First-principles data

PBE+D3(BJ) predicts that Hf substituting for Sn in 2H-SnS2 (space group P-3m1) (under -2.4% of biaxial strain in the (0001) plane, 1 in 9) has a lattice constant a of 3.579 Å, a lattice constant c of 5.911 Å, a mean distance from the doped site to its 6 nearest neighbours of 2.551 Å and a change in volume per atom of 0.208 %.

DFT-r2SCAN predicts that a neutral molybdenum-on-zirconium antisite defect in zirconium molybdenum sulfide (ZrMoS4) (space group P-6m2, #187) (54-atom cell) has a density of states within about 0.4 eV of the Fermi level of 0.197 states/eV per atom.

DFT (LDA) predicts that a (100)-oriented surface of cobalt nickel silicide (CoNiSi4) (space group P4/nmm, #129) (7.5 Å film) has a density of states within about 0.2 eV of the Fermi level of 0.405 states/eV per atom.

MACE-MPA-0 (machine-learned potential) predicts that chalcopyrite CuGaSe2 (space group I-42d) has a volume of 22.7 Å³/atom. When CuGaSe2 (I-42d) is measured, the volume is 21.76 Å³/atom (293 K, diffraction).

DFT-PBE gives a neutral O interstitial in SnGeSi2O8 (space group C2) (24-atom cell) a largest shift of a host atom of 0.698 Å.

LAK gives the (110) zinc-blende TiC surface (space group F-43m, #216) (5.0 Å film) an ionization energy of 3.54 eV.

DFT-PBEsol predicts that a (010)-oriented surface of strontium calcium cadmium antimonide (SrCaCd4Sb4) (space group C2/m, #12) (9.4 Å film) has a surface energy of 0.53 J/m2.

TPSS predicts that an iron-for-cobalt substitution in V6IrCo intermetallic (space group Pm-3, #200) (1 in 4) has a density of states within about 0.4 eV of the Fermi level of 0.875 states/eV per atom.

revPBE+D3(BJ) gives Ca3BN3 (space group P4/mmm, #123) a calculated band gap of 0.66 eV.

rev-vdW-DF2 gives a neutral tellurium-on-niobium antisite defect in niobium tungsten telluride (NbWTe4) (space group P-6m2, #187) (24-atom cell, from the pure elements) a defect formation energy of 2.89 eV.

GFN1-xTB (tight binding) predicts that ordered Sn0.125Si0.875C (space group F-43m, #216) has a calculated band gap of 1.91 eV.

RPBE gives ordered Hf0.5Ti0.5Si2 (space group Amm2, #38) a density of states within about 0.4 eV of the Fermi level of 0.279 states/eV per atom.